First-principles data

In experiments on unstrained TiO2 (anatase, I41/amd), the smallest direct gap is 3.98 eV (experiment quoted from earlier work). At the HSE level, hexagonal TiO2 in P6_222, #180 (strained +4.5% in shear between [1-100] and [11-20]) shows a theoretical Eg^dir of 5.145 eV. According to B3LYP, rhombohedral GaBi2ScO6 in R3, #146 (uniaxial [0001] strain of -1.5%, laterally clamped) has a theoretical Eg^dir of 4.768 eV. At the GGA-PBEsol level, Pb3ZrTi2O9 in P4/mmm shows a theoretical Eg^dir of 1.623 eV. According to rev-vdW-DF2, monoclinic ordered GeS0.25Se0.5Te0.25 in Pm, #6 (uniaxial [010] strain of +4.5%, laterally clamped) has a theoretical Eg^dir of 0.647 eV. At the GLLB-SC level, monoclinic ZnMg2Cl6 in C2/m, #12 shows a theoretical Eg^dir of 7.271 eV. Experiment gives BN (hexagonal (layered), P63/mmc) a smallest direct gap of 6.42 eV (film, 300 K, photocurrent excitation spectroscopy). At the mBJ level, w-BN ((10-10)-plane biaxial strain: +0.5%) shows a theoretical Eg^dir of 9.635 eV. At the GGA-PBEsol level, tetragonal GaAl2As3 in I-4m2, #119 shows a theoretical Eg^dir of 1.216 eV. According to GW (G₀W₀@PBEsol), AlBNP in P3m1 (-3% biaxial strain in the (0001) plane, other dimensions held) has a theoretical Eg^dir of 2.387 eV.